Calculated properties

At the hybrid DFT (HSE06) level, CuNBr [P21/c] shows a theoretical least direct gap of 3.52 eV and a theoretical band gap with spin-orbit coupling of 3.51 eV. According to hybrid DFT (HSE06), Rb₂Np₂TiS₆ [C2/m] has a theoretical least direct gap of 0.74 eV. At the hybrid DFT (HSE06) level, TlGdP2S6 [P21] shows a theoretical least direct gap of 2.97 eV and a theoretical band gap with spin-orbit coupling of 2.42 eV. According to hybrid DFT (HSE06), magnesium niobate (MgNb₂O₆) [P2₁/c] has a theoretical least direct gap of 4.50 eV and a theoretical band gap with spin-orbit coupling of 4.49 eV. When MgNb2O6 (Pbcn) is measured, the optical gap is 4.2 eV (single crystal, 15 K, optical absorption edge). At the r²SCAN+U level, Li₆Co₂O₇ [P1̄] shows a theoretical least direct gap of 1.23 eV. At the hybrid DFT (HSE06) level, Sm₂OS₂ [P2₁/c] (remark: 4f levels left out) shows a theoretical least direct gap of 3.50 eV. According to hybrid DFT (HSE06), BiHfZrO₆ [Cmm2] has a theoretical least direct gap of 1.66 eV, a theoretical band gap with spin-orbit coupling of 1.33 eV and a theoretical least direct gap with spin-orbit coupling of 1.65 eV. At the hybrid DFT (HSE06) level, RbNbS₃ [Cmc2₁] shows a theoretical least direct gap of 1.30 eV and a theoretical band gap with spin-orbit coupling of 1.30 eV. According to hybrid DFT (HSE06), protactinium tetrachloride (PaCl₄) [I4₁/amd] has a theoretical least direct gap of 3.06 eV. At the GW (G₀W₀@r²SCAN) level, Te₃SeO₈ [P1̄] shows a theoretical least direct gap of 4.46 eV, a quasiparticle weight at valence top of 0.77, a quasiparticle weight at conduction bottom of 0.81, a theoretical band gap with spin-orbit coupling of 4.35 eV and a theoretical least direct gap with spin-orbit coupling of 4.38 eV. At the hybrid DFT (HSE06) level, Cs₂RbPO₄ [Imm2] shows a theoretical least direct gap of 4.75 eV and a theoretical band gap with spin-orbit coupling of 4.75 eV. According to r²SCAN+rVV10, C11H14Cl2O [P21] has a theoretical least direct gap of 3.39 eV.